Calculated properties

(11-20)-oriented rhombohedral germanium monoselenide surface, slab thickness = 21.5 Å | DFT (LDA) | ionisation energy 4.88 eV [lab value: GeSe (orthorhombic (GeS-type, Pnma)): ionisation energy = 5.47 eV (photoemission)]
calcium subnitride (space group R-3m, No. 166) | DFT-PBEsol | density of electronic states g(E) within roughly 0.2 eV on either side of the Fermi level 0.302 states/eV per atom | avg. Fermi velocity vF 4.560 10⁵ m/s
In3PAsSb, (100) film, about 9 Å thick ({100} on the underlying tetragonal axes), with Bi for the outermost As | SCAN | ionisation energy 4.38 eV
(11-20)-oriented Cd₂SeTe surface (space group P3m1, No. 156), slab thickness = 4.4 Å | DFT-PBEsol | electron affinity χ 3.52 eV
TaW₂ (space group Fmmm, No. 69) | DFT (r2SCAN) | density of electronic states g(E) within roughly 0.4 eV on either side of the Fermi level 0.464 states/eV per atom
rutile (titania), (001) surface plane, slab thickness = 8.8 Å | DFT (r2SCAN) | ionisation energy 6.60 eV [lab value: ionisation energy = 7.36 eV (single crystal, (001) face, photoelectron spectroscopy)]
Mo₂SSe₃ (space group P2/m, No. 10) | PBE+D3(BJ) | mean atomic volume 19.1 Å^3/atom
Bi3SbTe6 (space group R3m), Hf substituting for Bi (site 2 of 3), 1 in 12 | r2SCAN+rVV10 | substitutional energy -1.19 eV
CsAgCl2 (space group Cmcm), (001) surface, 8.7 Å film | DFT-PBE | surface formation energy 0.11 J/m2
LaY3Al4O12 (space group Im-3m) | DFT (r2SCAN) (remark: doubtful: the cell and its end members may not have kept one structure) | mixing enthalpy with respect to Pm-3m LaAlO₃ and Pm-3m YAlO₃ 4.289 meV per atom
InGaAl₂O₆ (space group R3, No. 146), neutral vacancy on the In sublattice, 40-atom host supercell | DFT-PBEsol | average outward breathing displacement of the defect's nearest neighbours 0.105 Å | max. displacement of host atoms 0.211 Å
C (space group Fd-3m), neutral F interstitial, 54-atom cell, from the pure elements | DFT (r2SCAN) | formation energy 12.81 eV
(001)-oriented rutile stannic oxide surface (space group P4₂/mnm, No. 136), slab thickness = 6.4 Å | revPBE (remark: doubtful: it includes the strain energy of another functional's geometry) | surface formation energy 1.43 J/m2
ZrHf₃O₈ (space group Cmmm, No. 65) | HSE06@PBE | computed min. direct gap 5.651 eV
In3GaTe2Se2 (space group C2), (100) surface, 12.2 Å film | DFT (r2SCAN) (remark: doubtful: the cells may differ in a second way, such as a distortion that only some of them made, so their differences needn't come from the stated change) | computed min. direct gap 0.938 eV
(010)-oriented orthorhombic platinum monosilicide surface (space group Pnma, No. 62), slab thickness = 9.1 Å | DFT (LDA) | computed energy gap 0.00 eV [lab value: bulk PtSi (B31, Pnma): band gap = 0 eV (a metal, no gap)]
(110)-oriented zinc(II) selenide surface, slab thickness = 7.9 Å | hybrid DFT (HSE06) | electron affinity χ 3.12 eV [lab value: electron affinity = 4.12 eV ((110) face, photoemission ionisation energy minus band gap)]
(100)-oriented Si₃C₂Ge surface (space group Imm2, No. 44), slab thickness = 4.8 Å | DFT-PBEsol | average nearest-neighbor distance ⟨dNN⟩ 1.946 Å | geometric slab thickness excluding atomic radii 4.488 Å | shortest interatomic distance 1.808 Å
RuCoAl₂ (space group P4/mmm, No. 123) | DFT-PBE | density of electronic states g(E) within roughly 0.2 eV on either side of the Fermi level 0.539 states/eV per atom | avg. Fermi velocity vF 4.095 10⁵ m/s
(100)-oriented Al₅P₃As₂ surface (space group Imm2, No. 44), slab thickness = 7.9 Å | rSCAN (remark: doubtful: it includes the strain energy of another functional's geometry) | surface formation energy 0.95 J/m2
InGaSe2 (space group P-3m1) | PBE+D3(BJ) | mh* (harmonic average over directions) 0.138 m_e | Hill shear modulus 16.02 GPa | Young's modulus (Voigt–Reuss–Hill average) 40.39 GPa | second-order elastic constant C11 73.91 GPa | second-order elastic constant C12 22.39 GPa
copper, substitutional Si, 1 in every 27 substituted | PET-OMat-S (machine-learned potential) | substitutional energy -0.32 eV
(11-20)-oriented Ru₂PtNi surface (space group P3m1, No. 156), slab thickness = 4.0 Å | DFT-PBEsol | surface formation energy 2.97 J/m2
β-gallium(II) selenide, two-dimensional crystal, 2 layers thick | DFT (LDA) | mh* (harmonic average over directions) 2.154 m_e
(110)-oriented CsCl-type rubidium chloride surface, slab thickness = 8.2 Å | DFT-PBEsol | computed min. direct gap 4.229 eV [lab value: bulk RbCl (rocksalt, Fm-3m): band gap = 8.2 eV (80 K, direct, Γ15(3/2)-Γ1 interband threshold, optical absorption)]
Ta3MoCo2 (space group Fmm2), (110) surface, 6.4 Å film | DFT-PBE | average nearest-neighbor distance ⟨dNN⟩ 2.504 Å | geometric slab thickness excluding atomic radii 5.134 Å | shortest interatomic distance 2.430 Å
Al₅InP₆ (space group Cm, No. 8) | DFT (r2SCAN) (remark: doubtful: it includes the strain energy of another functional's geometry) | formation energy per atom -0.68 eV per atom
BN (space group F-43m), (110) surface, 3.8 Å film | MACE-MPA-0 (machine-learned potential) | surface formation energy 2.44 J/m2
Mo₄S₂Se₃Te₃ (space group P3m1, No. 156), neutral vacancy on the S sublattice (site 2 of 2), 36-atom host supercell | rev-vdW-DF2 | computed energy separation between the highest filled and lowest empty states 0.000 eV
Zn5S4Te (space group I-4m2) | Stillinger-Weber (force field) (remark: without LO-TO splitting) | highest optical phonon frequency at Γ 457 cm-1
CuSnO2 (space group I4mm) | DFT-PBEsol | mean atomic volume 15.4 Å^3/atom
(11-20)-oriented NiFe surface (space group R-3m, No. 166), slab thickness = 5.0 Å | DFT (r2SCAN) | workfunction 4.27 eV